Computed values

Zr8C3N5 in C2/m (C2/m order with 46% unlike pairs) was studied in DFT-PBEsol, where its volume equals 12 Å³/atom.
Within DFT-PBE, W₃Ru₂Al₃ in Pmm2 is found to have a density of 11.62 g/cm3, a mean nearest-neighbor separation of 2.644 Å, a unit-cell parameter a of 3.113 Å, a b lattice parameter of 4.408 Å, a unit-cell edge length c of 8.696 Å and a mean distance between the tungsten site and the 14 closest atoms of 2.869 Å.
PbGeO2 in Cm (at 8 GPa) was studied in rev-vdW-DF2, where its effective mass of electrons equals 0.35 m_e.
Ga₇As₆Sb in I4̄m2 ((001) plane strained biaxially by -0.8%) was studied in PET-OMat-S (machine-learned potential), where its volume equals 24 Å³/atom.
gamma-MgAgSb ((001) plane strained biaxially by +1.2%) was studied in DFT (LDA), where its average DOS within approximately ±0.2 eV of the Fermi level equals 0.169 states/eV per atom and its mean carrier speed at the Fermi energy equals 7.176 10⁵ m/s.
Within PBE+D3, ordered Cd₀.₅Hg₀.₅Te in P4̄m2 is found to have an arithmetic mean of the Voigt and Reuss shear moduli of 14.43 GPa, an E_Hill of 39.57 GPa, a second-order elastic constant C11 of 73.64 GPa, a second-order elastic constant C12 of 32.07 GPa and a second-order elastic constant C13 of 46.35 GPa.
Within DFT-PBE, ordered PbZr₀.₅Ti₀.₅O₃ in I4/m ((001) plane strained biaxially by +1.5%) is found to have a calculated E_g (direct) of 2.282 eV.
Within DFT-PBE, zinc-blende ZnS in F-43m is found to have a calculated E_g of 2.0 eV. As measured, it has a band gap of 3.6 eV (sphalerite).
Within WC, CaCdPd₅Zn₅ in P3m1 is found to have an average DOS within approximately ±0.4 eV of the Fermi level of 0.421 states/eV per atom.
PtPb in P6₃/mmc was studied in RPBE, where its average DOS within approximately ±0.2 eV of the Fermi level equals 0.534 states/eV per atom.
Within GW (G₀W₀@PBE), SnPtS4 in P2/m (-0.5% biaxial strain in the (100) plane) is found to have a calculated E_g of 1.5 eV.
Within r2SCAN+rVV10, Zr₂Si₃C₃Sn₂ in P3m1 (pressurized to 2 GPa) is found to have an average DOS within approximately ±0.2 eV of the Fermi level of 0.491 states/eV per atom.
Within SCAN, a sheet of SnBiInSe₄ (remark: doubtful) is found to have an ionization potential (IP) of 5.9 eV.
Mn3Co4CdO12 in Im-3 was studied in PBE+U, where its volume equals 10 Å³/atom.
A sheet of ordered GeS₀.₅Se₀.₅ (+1% uniaxial strain along the shortest lattice vector) was studied in DFT (LDA), where its energy difference ΔE with respect to the unstrained lattice equals 0.429 meV/atom and its uniaxial stress as force per unit width (positive for tension) equals 0.364 N/m.
fluorite-type SnO₂ was studied in MACE-MPA-0 (machine-learned potential), where its lowest zone-center optical phonon frequency (negative if imaginary) equals 319.9 cm-1.
Sn in Pm-3m was studied in DFT-PBEsol, where its volume equals 28 Å³/atom. In experiments on Sn (I41/amd), the volume is 27.06 Å³/atom (298 K, diffraction).
Within GW (G₀W₀@PBEsol), NiAs₂ in C2/c is found to have a calculated E_g (direct) of 0.762 eV. When NiAs2 (β, rammelsbergite, marcasite type, Pnnm) is measured, the band gap is 0.05 eV (ceramic, thermal gap, approximate, from data at 400-500 K, resistivity vs temperature).
Ni₄Cu₃Sn₇ in P3m1 (keeping the Ni₄Cu₃In₇ lattice) was studied in DFT (LDA), where its average DOS within approximately ±0.4 eV of the Fermi level equals 0.745 states/eV per atom, its spin polarization near E_F equals -10.12 % and its largest local magnetic moment (spin contribution) equals 0.225 μB.
Within DFT-PBE, TiV₃O₈ in Imm2 (remark: doubtful: the cells may differ in a second way, such as a distortion that only some of them made, so their differences needn't come from the stated change) is found to have an average DOS within approximately ±0.4 eV of the Fermi level of 0.430 states/eV per atom, a spin polarization near E_F of 84.80 % and a ΔE relative to the Cmmm configuration of -5.674 meV/atom.
Within DFT-PBEsol, Sr₆Ru₂ZnO₁₂ in C2/m ((001) plane strained biaxially by -1.2%) is found to have a volume of 13 Å³/atom.
Within PW91, Hf₂CN in R3̄m is found to have an average DOS within approximately ±0.2 eV of the Fermi level of 0.223 states/eV per atom and a mean carrier speed at the Fermi energy of 9.024 10⁵ m/s.
Within optB88-vdW, ordered Cd₀.₅Hg₀.₅S₀.₅Se₀.₅ in P3m1 ((0001) plane strained biaxially by -1%) is found to have an energy difference ΔE with respect to the unstrained lattice of 1.373 meV/atom and a direction-averaged in-plane stress σ_ip (positive for tension) of -0.771 GPa.
AgLaO2 in R-3m (on the lattice of NaLaO2) was studied in SevenNet-0+D3(BJ) (machine-learned potential), where its lowest zone-center optical phonon frequency (negative if imaginary) equals 47.71 cm-1.